DFT results

According to DFT-LDA, a neutral native tin interstitial (Sn_i) in hexagonal MoSnS4 [P-6m2, hexagonal] (simulation box of 24 atoms) has a highest spin moment of any atom of 0.000 Bohr magnetons. According to SCAN, monoclinic VSeO4 [P2_1/c, monoclinic] has a highest spin moment of any atom of 1.020 Bohr magnetons. According to DFT (PBE), NaMnO2 [P-1] has a highest spin moment of any atom of 3.508 Bohr magnetons. As measured, NaMnO2 (P-1) has an ordered moment of 2.92 μB (for Mn, neutron powder diffraction). According to WC, B2 FeCo [Pm-3m, cubic] has a highest spin moment of any atom of 2.765 Bohr magnetons. When it is measured, the ordered moment is 2.9 μB (for Fe, ordered alloy, neutron diffraction and magnetometer). According to mBJ, monoclinic TiZrFe2Bi2Pb2O12 [C2, monoclinic] (remark: not the ground state) has a highest spin moment of any atom of 4.065 Bohr magnetons. According to DFT (PBE), the rhombohedral CrAuS2 (11-20) surface [R-3m, rhombohedral] (3.6-Å-thick slab) has a highest spin moment of any atom of 2.862 Bohr magnetons. At the DFT (PBE) level, a neutral sulfur vacancy defect (VS) in cubic CaSO4 [F-43m, cubic] (simulation box of 24 atoms) (remark: doubtful) shows a highest spin moment of any atom of 1.324 Bohr magnetons. At the r2SCAN meta-GGA level, a fluorine dopant on an oxygen site (FO) (next to 2 Zr) in tetragonal ordered Hf0.5Zr0.5O2 [P-4m2, tetragonal] (25% F-doped) shows a highest spin moment of any atom of 0.598 Bohr magnetons. At the DFT (PBE) level, a nitrogen dopant on an oxygen site (NO) in cubic CeO2 (25% N-doped) (remark: doubtful) shows a highest spin moment of any atom of 0.480 Bohr magnetons. At the PBE+D3(BJ) level, a nitrogen dopant on an oxygen site (NO) (site 2 of 3) in orthorhombic CrO3 [Ama2, orthorhombic] (substitution level 1/24) (remark: doubtful) shows a highest spin moment of any atom of 0.485 Bohr magnetons. According to DFT (PBEsol), monoclinic FeKSe2 [C2/c, monoclinic] has a highest spin moment of any atom of 2.624 Bohr magnetons. As measured, it has an ordered moment of 3 μB (for Fe, moment perpendicular to chain). At the DFT (PBE) level, a neutral scandium vacancy defect (VSc) (site 2 of 2) in monoclinic YSc4N5 [C2/m, monoclinic] (simulation box of 50 atoms) shows a highest spin moment of any atom of 0.160 Bohr magnetons. At the DFT (PBEsol) level, Mo substituting for Nb in ilmenite-type LiNbO3 [R-3] (1 in 8) (remark: doubtful) shows a highest spin moment of any atom of 0.672 Bohr magnetons. According to DFT (PBE), a cobalt dopant on a ruthenium site (CoRu) in rhombohedral FeRuBi2O6 [R3, rhombohedral] (substitution level 1/4) (remark: not the ground state) has a highest spin moment of any atom of 3.467 Bohr magnetons. According to LAK, a neutral aluminum vacancy defect (VAl) (site 3 of 3) in monoclinic InAl5N6 [P2/m, monoclinic] (simulation box of 24 atoms) has a highest spin moment of any atom of 0.411 Bohr magnetons. At the r2SCAN meta-GGA level, a tantalum dopant on a hafnium site (TaHf) (site 1 of 2) in orthorhombic ordered Hf0.75Zr0.25O2 [Amm2, orthorhombic] (substitution level 1/6) (remark: doubtful: two programs disagree under PBEsol) shows a highest spin moment of any atom of 0.711 Bohr magnetons. At the revPBE level, the monoclinic CuNa2F4 (010) surface [P2_1/c, monoclinic] (13.8-Å-thick slab) shows a highest spin moment of any atom of 0.717 Bohr magnetons. According to r2SCAN meta-GGA, calcite-type CoCO3 (remark: not the ground state) has a highest spin moment of any atom of 2.713 Bohr magnetons. According to DFT (PBEsol), neutral nitrogen on the boron site (NB) in orthorhombic BC2N [Pmm2, orthorhombic] (simulation box of 32 atoms) (remark: doubtful) has a highest spin moment of any atom of 0.678 Bohr magnetons. According to rev-vdW-DF2, a free-standing 2D crystal of monoclinic CoC2N2S2 [C2/m, monoclinic] (number of layers: 2) has a highest spin moment of any atom of 0.772 Bohr magnetons. According to HSE03, monoclinic VTiO4 [Cm, monoclinic] has a highest spin moment of any atom of 0.798 Bohr magnetons. At the rSCAN level, orthorhombic FeCu2GeS4 [Fmm2, orthorhombic] shows a highest spin moment of any atom of 3.307 Bohr magnetons. In experiments on FeCu2GeS4 (I-42m), the ordered moment is 3.5 μB (for Fe, give or take 0.3, at 4.2 K, by neutron diffraction, on a powder). At the HSE03 level, CrPS4 [C2/m] shows a highest spin moment of any atom of 3.059 Bohr magnetons. Experimentally, it has an ordered moment of 2.8 μB (for Cr, 3 K, neutron powder diffraction). At the r2SCAN meta-GGA level, a neutral arsenic vacancy defect (VAs) in rhombohedral ordered AlP0.5As0.5 [R3m, rhombohedral] (simulation box of 28 atoms) shows a highest spin moment of any atom of 0.149 Bohr magnetons. At the DFT (PBE) level, rhombohedral CrCuGe2O6 [R3, rhombohedral] shows a highest spin moment of any atom of 2.430 Bohr magnetons. At the DFT (PBE) level, cubic Sc2FeS4 [Fd-3m, cubic] shows a highest spin moment of any atom of 3.185 Bohr magnetons. At the DFT (PBE) level, CeGa2Al2 [I4/mmm] shows a highest spin moment of any atom of 0.598 Bohr magnetons. As measured, it has an ordered moment of 1.18 μB (ThCr2Si2 type, for Ce, neutron diffraction). At the PW91 level, the tetragonal Pd2EuSi2 (100) surface [I4/mmm, tetragonal] (4.2-Å-thick slab) shows a highest spin moment of any atom of 7.063 Bohr magnetons. According to DFT (PBEsol), a carbon dopant on a nitrogen site (CN) (next to 1 Al, 1 Ga and 2 In) in monoclinic Al3Ga2InN6 [Cm, monoclinic] (substitution level 1/18) has a highest spin moment of any atom of 0.266 Bohr magnetons. According to DFT (PBE), the rhombohedral Co2Fe3 (0001) surface [R-3m, rhombohedral] (4.1-Å-thick slab) has a highest spin moment of any atom of 2.693 Bohr magnetons. According to DFT (PBE), the orthorhombic MnCaO3 (100) surface [Pnma, orthorhombic] (10.7-Å-thick slab) (remark: not the ground state) has a highest spin moment of any atom of 2.294 Bohr magnetons. According to HSE06 hybrid DFT, the orthorhombic RuTiO4 (010) surface [Cmmm, orthorhombic] (9.9-Å-thick slab) has a highest spin moment of any atom of 1.223 Bohr magnetons.